DFT results

With HSE06, we obtain for 24R-silicon carbide a calculated bandgap of 2.61 eV. In the lab, SiC (R3m) shows a band gap of 2.73 eV (24R, indirect, exciton energy gap (exciton binding energy not added), low temperature, optical absorption and luminescence).

Calculations on vacancy-ordered double perovskite cesium hexabromotellurate with HSE06 yield a calculated bandgap of 2.51 eV. Experiment gives it an optical gap of 2.2 eV (optical).

With r2SCAN, we obtain for orthorhombic Sc<sub>3</sub>Se<sub>2</sub> (Pnma) a net magnetic moment μ of 0.00 μB/atom.

With r2SCAN, we obtain for LiNbO3-type magnesium metastannate a formation enthalpy of -2.32 eV atom⁻¹.